Nd3Ni13B2 (P6/mmm): calculated and measured properties

### Debye temperature
| source | value | notes |
|---|---|---|
| optB86b-vdW | 411 K | calculated |
| RPBE | 389 K | calculated |
| r²SCAN+D3 | 425 K | calculated |
| r²SCAN | 415 K | calculated |
| PBE | 401 K | calculated |
| LDA | 428 K | calculated |
| optB88-vdW | 395 K | calculated |
| vdW-DF-cx | 420 K | calculated |
| revPBE+D3 | 433 K | calculated |
| PBEsol | 423 K | calculated |
| r²SCAN+D4 | 421 K | calculated |
| PBE+D3 | 423 K | calculated |
| revPBE | 393 K | calculated |
| r²SCAN+rVV10 | 423 K | calculated |
| experiment | 285.9 K | calorimetric |

### Density
| source | value | notes |
|---|---|---|
| r²SCAN | 8.64 g/cm³ | calculated |
| experiment | 8.41 g/cm³ | hexagonal |

### Volume
| source | value | notes |
|---|---|---|
| PBE0 | 13.22 Å³/atom | calculated |
| r²SCAN+D3 | 12.79 Å³/atom | calculated |
| HSE06 | 13.23 Å³/atom | calculated |
| PBEsol | 12.77 Å³/atom | calculated |
| MS2 | 12.75 Å³/atom | calculated |
| revPBE+D3 | 12.77 Å³/atom | calculated |
| r²SCAN | 13 Å³/atom | calculated |
| PBE | 13.23 Å³/atom | calculated |
| vdW-DF-cx | 12.86 Å³/atom | calculated |
| optB86b-vdW | 13.05 Å³/atom | calculated |
| HSE06+D3 | 12.58 Å³/atom | calculated |
| LDA | 12.36 Å³/atom | calculated |
| B3LYP | 13.72 Å³/atom | calculated |
| HSEsol | 12.76 Å³/atom | calculated |
| experiment | 13.14 Å³/atom | diffraction |

### Lattice constant a
| source | value | notes |
|---|---|---|
| r²SCAN | 4.992 Å | calculated |
| PBE0 | 4.998 Å | calculated |
| PBEsol | 4.958 Å | calculated |
| PBE | 5.018 Å | calculated |
| HSE06 | 4.994 Å | calculated |
| revPBE+D3 | 4.957 Å | calculated |
| rev-vdW-DF2 | 4.999 Å | calculated |
| r²SCAN+D4 | 4.977 Å | calculated |
| LDA | 4.905 Å | calculated |
| HSEsol | 4.932 Å | calculated |
| revPBE | 5.073 Å | calculated |
| LAK | 5.135 Å | calculated |
| revTPSS | 4.951 Å | calculated |
| BEEF-vdW | 5.066 Å | calculated |
| experiment | 5.026 Å | 298 K |
| experiment | 5.005 Å | hexagonal, X-ray diffraction |
| experiment | 5.023 Å | 298 K |

### Lattice constant c
| source | value | notes |
|---|---|---|
| r²SCAN | 10.83 Å | calculated |
| BLYP | 11.1 Å | calculated |
| HSE06 | 11.03 Å | calculated |
| MS2 | 10.76 Å | calculated |
| PBE | 10.92 Å | calculated |
| rVV10 | 10.99 Å | calculated |
| PBE0 | 11 Å | calculated |
| HSEsol | 10.9 Å | calculated |
| LDA | 10.68 Å | calculated |
| r²SCAN+D4 | 10.8 Å | calculated |
| vdW-DF2 | 11.21 Å | calculated |
| RPBE | 11.05 Å | calculated |
| PBEsol | 10.8 Å | calculated |
| optB86b-vdW | 10.88 Å | calculated |
| experiment | 10.921 Å | 298 K |
| experiment | 10.904 Å | hexagonal, X-ray diffraction |
| experiment | 10.959 Å | 298 K |